DFT results

Crystal, Symmetry, Case, observed, Functional, Remark, Result
monoclinic C16H12S2, P2_1, -, "volume 10.77 Å³/atom (300 K, diffraction)", SevenNet-l3i5+D3(BJ) (machine-learned potential), -, mean atomic volume 10.4 Å3/atom
CdAg3, P63/mmc, -0.75% biaxial strain in the (0001) plane, -, CHGNet 0.3.0 (machine-learned potential), -, energy relative to the unstrained structure 0.524 meV atom⁻¹; ⟨σ∥⟩ (tension positive) -0.557 GPa
tetragonal Ba2MgZnN, P4/mmm, -, -, HSE, -, calculated VBM–CBM gap 0.00 eV
rhombohedral ordered CoPSe0.75S0.25, R3, "biaxial ε∥ = +3%, (11-20) plane", -, SCAN0, -, calculated VBM–CBM gap 2.49 eV
trigonal PbCdSe2, P3m1, at a pressure of 8 GPa, -, r²SCAN, doubtful, electron effective mass m* 0.76 m₀
orthorhombic PbTiSe3, Amm2, at the lattice parameters of PbHfSe3, -, HSE, -, calculated direct band gap 1.210 eV
monoclinic Hf2ZrO, Cc, "biaxial ε∥ = +1%, (001) plane", -, GGA-PBEsol, -, mean atomic volume 17.2 Å3/atom
rhombohedral ordered Mg0.5Hg0.5Se0.25Te0.75, R3m, -, -, MACE-MPA-0 (machine-learned potential), -, heat of formation -0.56 eV/atom